DFT results

Cs1 K1 Se1 in F-43m, No. 216 by DFT (LDA) → computed lowest direct band-gap energy E_dir 1.996 eV
AgCu2PS4 in Pmn21, +2.4% uniaxial strain along [010], other dimensions held by r²SCANh → computed lowest direct band-gap energy E_dir 2.290 eV
O3 Sn2 in C2/m, No. 12 by DFT (LDA) → computed lowest direct band-gap energy E_dir 1.954 eV
Al2AsSb in P-4m2 by rSCAN → computed lowest direct band-gap energy E_dir 1.030 eV
CaCd2ZnO4 in Imma by evGW0@r²SCAN → computed lowest direct band-gap energy E_dir 1.864 eV
Hg1 Pb3 Se3 Te1 in R3m, No. 160 by DFT-r2SCAN → computed lowest direct band-gap energy E_dir 1.229 eV
Nb1 O6 Pb2 Sc1 in P4/mmm, No. 123 by DFT-HSE06 → computed lowest direct band-gap energy E_dir 2.462 eV; vs measured: Nb1 O6 Pb2 Sc1 (alloy, Pm-3m): band gap 3.2 eV (optical absorption edge)
SeAt in P-1 by HSE06+D3(BJ) → computed lowest direct band-gap energy E_dir 1.677 eV
Cu1 N2 P1 in I-42d, No. 122, -1.6% isotropic strain within the (110) plane by r²SCAN+D3(BJ) → computed lowest direct band-gap energy E_dir 2.347 eV
Ag1 Na2 O2 Rb1 in Pnnm, No. 58 by mBJ → computed lowest direct band-gap energy E_dir 3.455 eV
chalcopyrite ZnSnN2 by DFT-HSE06 → computed lowest direct band-gap energy E_dir 1.231 eV
Mg1 S1 in P63mc, No. 186 by HISS → computed lowest direct band-gap energy E_dir 5.091 eV
chalcopyrite LiInTe2 in I-42d, +2.4% biaxial strain in the (110) plane, other dimensions held by DFT-HSE06 → computed lowest direct band-gap energy E_dir 2.132 eV; vs measured: unstrained LiInTe2 (tetragonal, I-42d): band gap 1.5 eV (direct)
Cd2 Mg1 S3 in P-3m1, No. 164 by DFT-HSE06 → computed lowest direct band-gap energy E_dir 2.519 eV
ordered CuIn0.5Ga0.5O2 in C2/m, No. 12 by GW (G₀W₀@HSE06) → computed lowest direct band-gap energy E_dir 2.584 eV
Bi1 I6 In1 Rb2 in R-3, No. 148, same cell size and shape as Cs2InBiI6 by DFT-r2SCAN → computed lowest direct band-gap energy E_dir 1.305 eV
zinc-blende ZnSe in F-43m, +1.5% uniaxial strain along [110] by LDA+U → computed lowest direct band-gap energy E_dir 1.583 eV; vs measured: unstrained ZnSe (F-43m): band gap 2.58 eV (298 K)
Ge1 S4 Sc2 in C2/m, No. 12 by DFT-HSE06 → computed lowest direct band-gap energy E_dir 1.635 eV
ordered RbNaS0.5Te0.5 in P4mm, No. 99, same cell size and shape as Cs2Na2STe by PBEsol+D3(BJ) → computed lowest direct band-gap energy E_dir 1.893 eV
C1 N4 Zr2 in P-3m1, No. 164 by DFT-r2SCAN → computed lowest direct band-gap energy E_dir 2.611 eV
Zn2SnO4 in Cmmm by optB88-vdW → computed lowest direct band-gap energy E_dir 0.421 eV
Hg1 Pb3 Se2 Te2 in P3m1, No. 156 by DFT-PBEsol → computed lowest direct band-gap energy E_dir 0.595 eV
Al2 N1 P1 in R3m, No. 160 by DFT-HSE06 → computed lowest direct band-gap energy E_dir 0.328 eV, hole effective mass (harmonic mean over directions) 0.355 m_0
Bi1 Na1 Se2 in R-3m, No. 166 by HSE12s → computed lowest direct band-gap energy E_dir 1.882 eV